Simulation summary

Compound	Space group	System	Functional	Remark	Result	lab value
cubic calcium metasilicate perovskite	Pm-3m	-	r2SCAN+D3(BJ)	-	atomic volume 9 Å³/atom	CaSiO3 (P-1): volume = 13.36 Å³/atom (diffraction)
BeZn4Se3Te2	Imm2	[010] axis strained uniaxially by -1%	r2SCAN+SOC	-	E_strained − E_unstrained 0.632 meV atom⁻¹; uniaxial tensile stress (negative in compression) -0.854 GPa	-
potassium oxide	Pnma	-	r²SCAN	doubtful: two programs disagree under PBEsol	unit-cell edge length c 8.117 Å	-
Pt5Au	P4/mmm	-2.4% biaxial strain in the (001) plane	BEEF-vdW	-	lowest zone-centre optic mode frequency (negative when imaginary) 36.57 cm-1	-